Computed values

Within r²SCAN, for the best-conducting or the mean polarisation, Li2Zr5S8 (C2/m, No. 12) is found to have a ħω_p of the lowest plasmon (most conductive polarisation or polarisation average) of 2.30 eV.
Within GW (G0W0@r²SCAN), InBF4 (Pnma, No. 62) (start: r²SCAN) is found to have a calculated energy band gap of 7.79 eV.
K2ZrH6 (P-62m, No. 189) was studied in r²SCAN+rVV10, where its total magnetic moment per atom equals 0.00 μ_B/atom.
PbPoF6 (R-3, No. 148) was studied in r²SCAN+rVV10, where its average volume per atom equals 18.1 Å³/atom.
Sr2Au6Cd5O2 (I4/mmm, No. 139) (no spin) was studied in r²SCAN+rVV10, where its average volume per atom equals 18.3 Å³/atom.
Li2TiO3 (Imm2) was studied in r²SCAN, where its ΔEf equals -2.85 eV/atom. As measured, Li2TiO3 (C2/c) has a formation enthalpy of -1671 kJ/mol (298.15 K, National Bureau of Standards selected value).
CrB-type YSi (Cmcm) was studied in r²SCAN, where its ΔEf equals -0.90 eV/atom. In the lab, YSi (Cmcm) shows a formation enthalpy of -135 kJ/mol (298 K).
Within r²SCAN, Rb4WO5 (Cm, No. 8) is found to have a calculated minimum direct energy gap of 2.20 eV.
SbPO4 (P21/m) was studied in HSE, where its calculated minimum direct energy gap equals 5.61 eV.
Si3(BO3)N3 (P63/m, No. 176) was studied in r²SCAN, where its average volume per atom equals 11.0 Å³/atom.
CsCd4As2I3 (C2, No. 5) was studied in HSE, where its calculated energy band gap equals 1.45 eV.
Cr2SeSCl2 (Pmm2) was studied in r²SCAN+rVV10, where its ρ equals 3.83 g/cm³, its energy relative to competing phases equals 24 meV per atom and its energy of cohesion equals 3.87 eV/atom.